DFT results

According to HSE06 hybrid DFT, Pb2SrTe3 (C2/m) has an average volume per atom of 35.8 Å3/atom. According to r2SCAN meta-GGA, Br(Te) (site 1 of 2) in Bi3Y8SbTe4 (R-3m) (1/8 substitution) has a lattice constant a of 8.835 Å, a c of 21.47 Å, a mean dopant-site bond length (CN = 6) of 3.278 Å and a ΔV/V (per-atom volumes) of -0.167 %. According to DFT-LDA, the (101) CuFe4Hf5 surface (P4/mmm) (9.1-Å-thick slab) (remark: doubtful: it includes the strain energy of another functional's geometry) has a specific surface energy of 3.01 J/m². According to PBE0, MnO (R-3m) (-3.6% biaxial strain in the (0001) plane) has a calculated widest band gap in the vicinity of the Fermi level of 4.047 eV, a calculated electronic gap between occupied and empty levels of 4.047 eV and a largest single-site spin moment (m_max) of 4.488 Bohr magnetons. Experimentally, unstrained MnO (AF rB1 (rhombohedrally distorted B1), R-3m) has an ordered moment of 4.45 μB (for Mn). Experimentally, unstrained MnO (Fm-3m) has a band gap of 3.9 eV.